[WC] L10 CoPt, +2.25% shear strain between [100] and [001]: magnetization M = 1.1 μ_B/atom [observed: unstrained CoPt (P4/mmm): net moment = 1.2 μB/atom]
[PBEsol] tetragonal Pd9NiAg2 in No. 123, -2% biaxial strain in the (001) plane: DOS near E_F (about ±0.4 eV) = 1.262 states/eV per atom, DOS spin polarization near E_F = -19.38 %, total energy per atom referenced to zero strain = 6.698 meV atom⁻¹, half-trace of the in-plane stress tensor (compression negative) = -3.818 GPa